DFT results

W15Sn2Bi3 (P4/mmm)
functional: r2SCAN+rVV10
volume: 19 Å³/atom

RbScF4 (Pmmn)
functional: r2SCAN meta-GGA
volume: 17 Å³/atom

C15 HfMo2
functional: r2SCAN meta-GGA
volume: 18 Å³/atom
experiment: volume = 17.97 Å³/atom (diffraction)

Zn2TaV3O12 (P1)
functional: r2SCAN meta-GGA
volume: 11 Å³/atom

NaLi2Ge3SeS5 (P-1)
functional: HSE06 hybrid DFT
volume: 23 Å³/atom

Ni8Cu3Ga4Sn2Ge2 (R-3m)
functional: r2SCAN meta-GGA
volume: 13 Å³/atom

RbCa23Zr3TaO32 (Fmm2)
functional: r2SCAN0
volume: 15 Å³/atom

GaO(OH) (R3m)
functional: r2SCAN+rVV10
volume: 9 Å³/atom
experiment: GaO(OH) (Pnma): volume = 8.22 Å³/atom (293 K, diffraction)

Al3VO6 (R3)
functional: r2SCAN+U
volume: 9 Å³/atom

LiCa3PtO6 (R-3c)
functional: r2SCAN meta-GGA
volume: 12 Å³/atom

InAl3N4 (Cm)
functional: r2SCAN meta-GGA
volume: 12 Å³/atom

ThSiC2 (Cmce)
functional: r2SCAN meta-GGA
volume: 14 Å³/atom

MoBe31C16 (I-43m)
functional: r2SCAN meta-GGA
volume: 7 Å³/atom

OsInGa2 (P42nm)
functional: r2SCAN+rVV10
volume: 19 Å³/atom

AcCuO3 (Pm-3m)
functional: r2SCAN+U
volume: 12 Å³/atom

BiMoO4Cl (P21/m)
functional: r2SCAN+D4
volume: 16 Å³/atom

Na4Cu6Mg2As4S13 (I-42m)
functional: HSE06 hybrid DFT
volume: 23 Å³/atom

MgNb12PbSi4C6 (P-6)
functional: r2SCAN meta-GGA
volume: 15 Å³/atom

Mg4(SO4)3(SeO4) (P-4m2)
functional: r2SCAN meta-GGA
volume: 10 Å³/atom

Ba2ZnS3 (Pnma)
functional: HSE06 hybrid DFT
volume: 27 Å³/atom
experiment: volume = 26.74 Å³/atom (diffraction)

Mo3Te3S (R-3)
functional: r2SCAN meta-GGA
volume: 25 Å³/atom

orthorhombic Ru2Ge3
functional: r2SCAN meta-GGA
volume: 15 Å³/atom
experiment: volume = 14.68 Å³/atom (diffraction)

Zn2V2O7 (P-1), no spin
functional: r2SCANh
volume: 13 Å³/atom
experiment: Zn2V2O7 (C2/m): volume = 12.71 Å³/atom (diffraction)

ReN (Pm-3m)
functional: r2SCAN meta-GGA
volume: 11 Å³/atom